{"formula": "CsCl-type AlPd", "case": "without spin polarization", "xc": "PBE", "bulk modulus [GPa]": 155}
{"formula": "monoclinic WCsOF5", "sg": "Cm", "xc": "HSE06", "computed band gap [eV]": 6.03}
{"formula": "rhombohedral IrEu2H6Cl", "sg": "R-3m", "xc": "PBE", "energy of formation [eV/atom]": -0.81}
{"formula": "orthorhombic OsMn2", "sg": "Cmcm", "xc": "r2SCAN", "density [g/cm³]": 11.96, "cohesive energy [eV/atom]": 4.86, "states at Fermi level [per eV per atom]": 0.67}
{"formula": "cubic CoTa", "sg": "Pm-3m", "xc": "r2SCAN", "largest atomic moment [μB]": 1.69, "magnetisation [T]": 0.74, "size of the spin polarisation at Fermi level [%]": 32, "lead of parallel spins over the best other order [meV per magnetic atom]": 48}
{"formula": "monoclinic ScCs3Cl6", "sg": "P21/c", "xc": "r2SCAN+rVV10", "volume [Å³/atom]": 35.2, "observed": "ScCs3Cl6 (Fm-3m): volume = 34.44 Å³/atom (293 K, diffraction)"}
{"formula": "cubic Pt3LiO4", "sg": "Pm-3n", "xc": "r2SCAN", "net moment [μB/atom]": 0.00}
{"formula": "orthorhombic calcium ferrate(IV) (CaFeO3)", "sg": "Imma", "xc": "r2SCAN+U", "energy of formation [eV/atom]": -2.22}
{"formula": "orthorhombic rubidium germanium tribromide (RbGeBr3)", "sg": "Imma", "xc": "r2SCAN+rVV10", "density [g/cm³]": 4.10, "energy above competing phases [meV/atom]": 22, "cohesive energy [eV/atom]": 3.03}
{"formula": "Ca4MnO5", "sg": "Immm", "xc": "r2SCAN+U", "largest atomic moment [μB]": 4.32, "magnetisation [T]": 0.00, "lead of parallel spins over the best other order [meV per magnetic atom]": -11}
{"formula": "Sr2MgMoO6", "sg": "I4/m", "xc": "HSE06", "volume [Å³/atom]": 12.2, "observed": "Sr2MgMoO6 (P-1): volume = 12.29 Å³/atom (diffraction)"}
{"formula": "hexagonal HgTi2C", "sg": "P63/mmc", "xc": "r2SCAN", "net moment [μB/atom]": 0.00}
{"formula": "hexagonal bismuth orthoborate (BiBO3)", "sg": "P6322", "xc": "r2SCAN", "density [g/cm³]": 6.77, "energy above competing phases [meV/atom]": 29, "cohesive energy [eV/atom]": 5.32}
{"formula": "rhombohedral CdCaSe2", "sg": "R-3m", "xc": "r2SCANh", "computed band gap [eV]": 2.78}
{"formula": "rhombohedral RhNa2GeO6", "sg": "R3", "xc": "r2SCAN", "largest atomic moment [μB]": 1.12, "magnetisation [T]": 0.00, "lead of parallel spins over the best other order [meV per magnetic atom]": -38}
{"formula": "orthorhombic BiRhGd", "sg": "Pnma", "xc": "r2SCAN", "shear modulus [GPa]": 32, "Young's modulus [GPa]": 86}
{"formula": "tetragonal BiBa2F", "sg": "I-42d", "xc": "r2SCAN", "energy of formation [eV/atom]": -2.12}
{"formula": "orthorhombic Au4La3Si4", "sg": "Pmmn", "xc": "r2SCAN", "energy of formation [eV/atom]": -0.81}
{"formula": "monoclinic Cd2(OH)4·3H2O", "sg": "C2", "xc": "r2SCAN+D3", "volume [Å³/atom]": 8.6}
{"formula": "monoclinic PNH3Cl3", "sg": "Cm", "xc": "r2SCAN", "volume [Å³/atom]": 19.0}
{"formula": "hexagonal Al2Pt3Sr", "sg": "P6/mmm", "xc": "r2SCAN, at 300 K with vibrations", "volume at 300 K with vibrations by r2SCAN [Å³ per atom]": 18.43, "observed": "volume = 18.02 Å³/atom (293 K, diffraction)"}
{"formula": "orthorhombic Y2SeS2", "sg": "Immm", "xc": "r2SCAN", "energy of formation [eV/atom]": -2.34}
{"formula": "triclinic NbBeBr6", "sg": "P1", "xc": "r2SCAN+rVV10", "volume [Å³/atom]": 26.9}
{"formula": "hexagonal Y7Ca3Si6", "sg": "P-62m", "xc": "r2SCAN", "density [g/cm³]": 3.69, "energy above competing phases [meV/atom]": 40, "cohesive energy [eV/atom]": 4.63, "states at Fermi level [per eV per atom]": 0.32}